First-principles data

With PBEsol, we obtain for CeAuOS (space group Cmme) (+1.8% shear strain between [010] and [001]) a spin polarisation near the Fermi level of 77.44 %, a largest spin moment on one atom of 0.726 μB, an energy relative to the unstrained cell of 0.236 meV/atom and a shear stress of 0.218 GPa.
With r2SCAN, we obtain for perovskite Ti3AlN ([001] axis strained by +3.6%, remaining dimensions unchanged) a mean distance to the nearest neighbour of 2.244 Å, a shortest distance from N to its first shell of neighbours of 2.058 Å and a longest distance from N to its first shell of neighbours of 2.132 Å.
Calculations on In3GeN (space group Pm-3m) (under 12 GPa) with WC yield a computed band gap of 0.00 eV.
With HSE06, we obtain for Zr2TiCN2 (space group P3m1) (+3.6% shear strain between [0001] and [1-100]) a density of states within about 0.2 eV of the Fermi level of 0.243 states/eV per atom.
With r2SCAN, we obtain for Cd6Co (space group R-3) (remark: doubtful: the cell isn't fully relaxed) a lowest optical phonon at the zone centre (negative if imaginary) of -161.4 cm⁻¹.
Calculations on Sc5In4Ge (space group P4/mmm) (+3% biaxial strain in (110), no Poisson relaxation) with PET-OMat-S (machine-learned potential) yield an energy relative to the unstrained cell of 17.21 meV/atom and a mean in-plane stress, positive in tension of 3.888 GPa.
Measurements on SiSe2 (Ibam) find a volume of 28.28 Å³/atom (diffraction). With rev-vdW-DF2, we obtain for SiSe2 (space group Pa-3) a volume of 19.9 Å³/atom.
With PBEsol, we obtain for CoPd2 (space group Immm) (+0.75% biaxial strain parallel to (001)) a lattice constant a of 2.700 Å, a lattice constant b of 3.730 Å, a lattice constant c of 8.028 Å, a density of 11.17 g/cm³, a mean distance to the nearest neighbour of 2.621 Å and a shortest distance from Co to its first shell of neighbours of 2.646 Å.
Calculations on Ba3Al2In4 (space group C2/m) with PET-OMAD-S (machine-learned potential) (remark: without LO-TO splitting) yield a highest zone-center phonon frequency of 235 cm-1.
Calculations on Rb2Ga2As2O (space group C2/m) (on the lattice of Rb2In2As2O) with HSE06 yield an onset of strong absorption (10 per μm) of 2.119 eV, a reflectance at 589 nm of 24.13 %, a refractive index at 589 nm of 2.846, an extinction coefficient at 589 nm of 0.461, a refractive index at 193 nm of 1.744 and an extinction coefficient at 193 nm of 1.918.
With PBEsol, we obtain for InB2As3 (space group P63mc) a density of states within about 0.4 eV of the Fermi level of 0.293 states/eV per atom.
With r2SCAN, we obtain for K6AsBi (space group P-6m2) a mean electron effective mass of 0.12 m_e.